{"formula": "Zn5MgTe6", "sg": "P3m1", "xc": "GGA-PBEsol", "remark": "doubtful", "orientationally averaged electronic relative permittivity ε_r,∞": 8.362, "zero-frequency electronic refractive index (directional average)": 2.892}
{"formula": "MgCa2TeO6", "sg": "C2/m", "xc": "r²SCAN+D3(BJ)-ATM", "orientationally averaged electronic relative permittivity ε_r,∞": 3.438, "zero-frequency electronic refractive index (directional average)": 1.854}
{"formula": "TiSrCl6", "sg": "R-3m", "xc": "GGA-PBEsol", "orientationally averaged electronic relative permittivity ε_r,∞": 2.830, "zero-frequency electronic refractive index (directional average)": 1.682, "birefringence Δn (n_e − n_o)": 0.177}
{"formula": "SrBaSeSO8", "sg": "P3m1", "xc": "r²SCAN", "orientationally averaged electronic relative permittivity ε_r,∞": 2.438, "zero-frequency electronic refractive index (directional average)": 1.561, "birefringence Δn (n_e − n_o)": -0.021}
{"formula": "GaAlP2O8", "sg": "C2", "xc": "GGA-PBEsol", "orientationally averaged electronic relative permittivity ε_r,∞": 2.385, "zero-frequency electronic refractive index (directional average)": 1.544}
{"formula": "BiLi4Cs2Sb", "sg": "Pmm2", "xc": "r²SCAN+D4", "remark": "doubtful", "orientationally averaged electronic relative permittivity ε_r,∞": 6.035, "zero-frequency electronic refractive index (directional average)": 2.457}
{"formula": "Ga3AlBa2O8", "sg": "P1", "xc": "r²SCAN", "orientationally averaged electronic relative permittivity ε_r,∞": 3.121, "zero-frequency electronic refractive index (directional average)": 1.766}
{"formula": "KSrRhH6", "sg": "F-43m", "case": "+1% biaxial strain in the (110) plane", "xc": "HLE16", "orientationally averaged electronic relative permittivity ε_r,∞": 3.177, "zero-frequency electronic refractive index (directional average)": 1.782}
{"formula": "zinc selenide", "sg": "P63mc", "xc": "GGA-PBEsol", "remark": "doubtful", "orientationally averaged electronic relative permittivity ε_r,∞": 7.399, "zero-frequency electronic refractive index (directional average)": 2.720, "lab value": "ZnSe (F-43m): electronic permittivity = 6.2, refractive index = 2.4 (at 2500 nm)"}
{"formula": "RbIn2TlSe4", "sg": "P-6m2", "case": "+2% biaxial strain in the (10-10) plane, other dimensions held", "xc": "GGA-PBEsol", "remark": "doubtful", "orientationally averaged electronic relative permittivity ε_r,∞": 9.250, "zero-frequency electronic refractive index (directional average)": 3.041}
{"formula": "Al2B2AsP3", "sg": "Pm", "xc": "GGA-PBEsol", "remark": "doubtful", "orientationally averaged electronic relative permittivity ε_r,∞": 10.50, "zero-frequency electronic refractive index (directional average)": 3.240}
{"formula": "BiAlO3", "sg": "P4mm", "xc": "r²SCAN", "orientationally averaged electronic relative permittivity ε_r,∞": 5.222, "zero-frequency electronic refractive index (directional average)": 2.285, "birefringence Δn (n_e − n_o)": -0.309}